tetragonal Zr₂LaNaO₆ (space group I4̄2m, tetragonal) was studied in SevenNet-0 (machine-learned potential), where its formation energy equals -3.14 eV/atom.
monoclinic In₄BP₅ (space group Cm, monoclinic) (ε_biax = +1% in the (001) plane) was studied in DFT-r2SCAN, where its volume equals 22.7 Å³/atom.
Within SevenNet-l3i5+D3(BJ) (machine-learned potential), HfZrO4 (space group Cmmm) (+4.5% shear strain between [100] and [010]) (remark: without LO-TO splitting) is found to have a highest zone-center phonon frequency of 774 cm-1.
Within DFT-PBE, rhombohedral Sn₂Co₃S₂ (space group R3̄m, rhombohedral) (alternating spin-up and spin-down (0001) planes) (remark: doubtful: it includes the strain energy of another functional's geometry) is found to have an energy relative to the ferromagnetic start of 12.25 meV per Co atom.
A sheet of GaN was studied in PET-OMAD-S (machine-learned potential), where its mean in-plane Young's modulus of the sheet equals 105.3 N/m.
cubic cobalt monogermanide (CoGe) (space group Pm3̄m, cubic) was studied in DFT-PBEsol, where its density of states within about 0.2 eV of the Fermi level equals 0.739 states/eV per atom, its spin polarisation near the Fermi level equals -45.57 %, its largest spin moment on one atom equals 0.737 μB and its energy relative to the P213 structure equals 195.4 meV/atom.
rock-salt YBi (space group Fm-3m) was studied in CHGNet 0.3.0 (machine-learned potential), where its volume equals 32.0 Å³/atom.
Within DFT-PBE, tetragonal ZnMgO₂ (space group P4̄m2, tetragonal) (ε_biax = -2.4% in the (110) plane) is found to have a strain normal to the (110) plane of 3.226 %.
Within PW91, cubic MoNb (space group Pm3̄m, cubic) is found to have a volume of 17.0 Å³/atom.
hexagonal Pt₄GeV (space group P6̄m2, hexagonal) (ε_biax = -2.4% in the (0001) plane) was studied in DFT-r2SCAN, where its spin polarisation near the Fermi level equals 53.28 %, its largest spin moment on one atom equals 1.515 μB, its energy relative to the unstrained cell equals 23.12 meV/atom and its mean in-plane stress, positive in tension equals -10.09 GPa.
Within LAK, orthorhombic ditantalum pentoxide (Ta₂O₅) (space group Cmmm, orthorhombic) (remark: doubtful: it includes the strain energy of another functional's geometry) is found to have a formation energy of -3.21 eV/atom. When Ta2O5 (phase not stated) is measured, the formation enthalpy is -2090 kJ/mol (298 K).
Within HSE06@PBE, monoclinic Al₆PAs₅ (space group Pm, monoclinic) is found to have a calculated band gap of 2.01 eV.
BaSi6N8 (space group Imm2) (+1.8% shear strain between [001] and [010]) was studied in DFT-r2SCAN, where its hole mass (harmonic mean over directions) equals 1.687 m_e, its energy relative to the unstrained cell equals 1.026 meV/atom and its shear stress equals 1.523 GPa.
orthorhombic In₂Ca₂O₅ (space group Pmm2, orthorhombic) was studied in DFT-PBEsol, where its lowest optical phonon at the zone centre (negative if imaginary) equals 78.34 cm⁻¹.
A sheet of Sn₂ZrHfSe₈ (+1.2% uniaxial strain along the shortest lattice vector) was studied in DFT-PBEsol, where its lattice constant a equals 7.566 Å, its lattice constant b equals 13.22 Å, its mean distance to the nearest neighbour equals 2.681 Å, its height between the outermost atoms equals 3.161 Å, its shortest distance from Hf to its first shell of neighbours equals 2.663 Å and its longest distance from Hf to its first shell of neighbours equals 2.691 Å.
Within DFT-PBEsol, monoclinic SnSi₇C₈ (space group Cm, monoclinic) (ε_biax = +0.5% in the (001) plane) is found to have a lattice constant a of 13.76 Å, a lattice constant b of 3.153 Å, a lattice constant c of 10.43 Å, a density of 3.865 g/cm³, a mean distance to the nearest neighbour of 1.897 Å and a shortest distance from Sn to its first shell of neighbours of 2.089 Å.
Within DFT (LDA), IrNi3Si2 (space group P-3m1) (remark: doubtful: it includes the strain energy of another functional's geometry) is found to have a formation energy of -0.54 eV/atom.
Within DFT-r2SCAN, Y2InGaS6 (space group P-6m2) (at 3 GPa) is found to have a change in volume of -3.515 %.
rhombohedral Sn₂SeTe (space group R3̄m, rhombohedral) was studied in MACE-MPA-0 (machine-learned potential), where its formation energy equals -0.37 eV/atom.
GaBN2 (space group P3m1) was studied in DFT-PBEsol, where its elastic constant C13 equals 108.3 GPa, its elastic constant C33 equals 688.3 GPa, its elastic constant C44 equals 127.2 GPa, its Poisson's ratio (Hill average) equals 0.263, its Vickers hardness (empirical estimate) equals 20.86 GPa and its longitudinal speed of sound in a polycrystal equals 9.034 km/s.
baddeleyite-type hafnium(IV) oxide was studied in DFT-r2SCAN, where its volume equals 11.4 Å³/atom. In experiments on it, the volume is 11.53 Å³/atom (diffraction).
cubic SnPt₄Mg (space group F4̄3m, cubic) was studied in DFT-PBE, where its formation energy equals -0.36 eV/atom.
Within DFT-PBE, ZrNbO4 (space group P4/mmm) (+2.25% shear strain between [110] and [001]) is found to have a density of states within about 0.2 eV of the Fermi level of 0.722 states/eV per atom.
Within PET-MAD-S 1.6 (machine-learned potential), tetragonal copper monoxide (CuO) (space group P4₂/mmc, tetragonal) (under uniaxial strain of +1% in the [110] direction) (remark: without LO-TO splitting) is found to have a highest zone-center phonon frequency of 544 cm-1. In the lab, unstrained CuO (monoclinic tenorite, C2/c) shows a highest zone-centre phonon of 633.5 cm⁻¹ (powder, in situ Raman).